Simulation summary

Sr2NbO4 in #139 by HSE06 → volume per atom 14.5 Å^3/atom
InAu2AsSe4 in #1 by PBEsol → volume per atom 26.2 Å^3/atom
NaAlSe2 in #164 by PET-OMat-S (machine-learned potential) → volume per atom 21.6 Å^3/atom [measured: NaAlSe2 (C2/c): volume = 24.88 Å³/atom (diffraction)]
GdAgO in #129 by PBEsol → volume per atom 18.3 Å^3/atom